DFT results

KNa2P (space group Fm-3m) / PBEsol (remark: doubtful) / mean high-frequency relative permittivity: 7.096 / orientationally averaged refractive index in the long-wavelength limit: 2.664
rhombohedral BaSiF<sub>6</sub> (space group R-3) / r2SCAN / m<sub>e</sub>*: 0.61 m_e
triclinic ZnGa<sub>2</sub>Se<sub>2</sub>Te<sub>2</sub> (space group P1) / PBEsol / atomic volume: 27 Å3/atom
Zr2TiCu (space group P4/mmm), +1% biaxial strain in the (100) plane / AM05 / density of states N(E) averaged over approximately E<sub>F</sub> ± 0.2 eV: 0.832 states/eV per atom / avg. Fermi velocity v<sub>F</sub>: 2.832 10⁵ m/s
tetragonal Hf<sub>4</sub>PbGe (hafnium lead germanide) (space group I422) / PBEsol / compression modulus: 128 GPa
tetragonal Mo<sub>2</sub>AlSb<sub>3</sub> (molybdenum aluminum antimonide) (space group P-4m2) / rSCAN / magnetic moment per atom: 0.3 μB per atom
monoclinic Ca<sub>2</sub>Cu<sub>4</sub>Te<sub>3</sub>Se (space group Cm) / PBEsol / frequency of the lowest Γ-point optical mode (negative values denote imaginary frequencies): 38.60 cm⁻¹
orthorhombic BaSrZnGe (barium strontium zinc germanide) (space group Amm2) / r2SCAN (remark: doubtful) / dimensionless electron–phonon coupling λ<sub>el</sub>-ph: 0.594 / electron mean free path λ (300 K): 2.376 nm
tetragonal LaPtAl<sub>3</sub> intermetallic (space group I4mm), on the lattice of SrPtAl3 / r2SCAN / density of states N(E) averaged over approximately E<sub>F</sub> ± 0.2 eV: 0.485 states/eV per atom / direction-averaged Drude plasma frequency: 4.420 eV / ω<sub>p</sub> (basal plane): 4.609 eV / intraband plasma energy for polarisation parallel to the c axis: 4.016 eV / bulk resistivity × MFP, directional mean: 14.97 10⁻¹⁶ Ω m² / resistivity–mean free path product in the basal plane: 14.10 10⁻¹⁶ Ω m²
rhombohedral GaN (gallium nitride) (space group R3m) / LDA / theoretical minimum direct energy gap: 1.843 eV; vs experiment: GaN (P63mc): band gap 3.36 eV (300 K, direct)
monoclinic MgCdHgZnTe<sub>4</sub> (space group Pm) / HSE06 / frequency of the lowest Γ-point optical mode (negative values denote imaginary frequencies): 28.82 cm⁻¹
orthorhombic ScAl<sub>2</sub>B<sub>2</sub>N<sub>5</sub> (space group Imm2) / HSE06+BSE / binding energy E<sub>bind</sub> of the lowest momentum-direct exciton: 0.489 eV / BSE refractive index at 589 nm: 2.372
hexagonal BaPtSb (barium platinum antimonide) (space group P-6m2) / r2SCAN / density of states N(E) averaged over approximately E<sub>F</sub> ± 0.2 eV: 0.658 states/eV per atom / avg. Fermi velocity v<sub>F</sub>: 4.585 10⁵ m/s / direction-averaged Drude plasma frequency: 4.275 eV / ω<sub>p</sub> (basal plane): 5.112 eV / intraband plasma energy for polarisation parallel to the c axis: 1.601 eV / bulk resistivity × MFP, directional mean: 18.31 10⁻¹⁶ Ω m²
orthorhombic Mg<sub>2</sub>RuZn intermetallic (space group Imm2) / PBEsol / heat of formation: 0.0 eV atom⁻¹
tetragonal Sc<sub>3</sub>ZrCu<sub>2</sub> intermetallic (space group P4/mmm), +2.4% biaxial strain in the (001) plane / r2SCAN / frequency of the lowest Γ-point optical mode (negative values denote imaginary frequencies): 91.94 cm⁻¹
NaSnAs (space group P3m1) / PBEsol / hole conductivity effective mass (directional harmonic mean): 0.409 m_e / shear modulus (VRH average): 16.21 GPa / Hill Young's modulus E<sub>H</sub>: 41.03 GPa / single-crystal elastic constant C11: 70.62 GPa / single-crystal elastic constant C12: 20.00 GPa
CdHg5Te6 (space group P3m1), +1.6% uniaxial strain along [0001] / CHGNet 0.3.0 (machine-learned potential) / atomic volume: 37 Å3/atom
InPS2Se2 (space group C2) / AFQMC / cohesive energy: 3.302 eV atom⁻¹
cubic CrNb intermetallic (space group Pm-3m) / r2SCAN (remark: without LO-TO splitting) / highest phonon wavenumber at q = 0 (without LO–TO splitting): 279 cm⁻¹
L10 PtMn, +1.6% uniaxial strain along [001], other dimensions held / r2SCAN+rVV10 / theoretical VBM–CBM gap: 0.0 eV; vs experiment: unstrained PtMn (P4/mmm): band gap 0 eV (metallic, no gap)
In3GaP2Sb2 (space group C2), +1% biaxial strain in the (100) plane / LDA (remark: doubtful: the result may owe much to the strain of another method's geometry) / theoretical VBM–CBM gap: 0.0 eV
tetragonal Mg<sub>5</sub>CdPt<sub>4</sub>Au<sub>2</sub> intermetallic (space group I4/mmm), at 15 GPa / r2SCAN+rVV10 / atomic volume: 15 Å3/atom
TiAl3-type Pd3In (space group I4/mmm), at 7.5 GPa / optB88-vdW (remark: without LO-TO splitting) / highest phonon wavenumber at q = 0 (without LO–TO splitting): 214 cm⁻¹
trigonal TiZrTaSe<sub>6</sub> (titanium zirconium tantalum selenide) (space group P3m1) / r2SCAN+rVV10 (remark: without LO-TO splitting) / highest phonon wavenumber at q = 0 (without LO–TO splitting): 303 cm⁻¹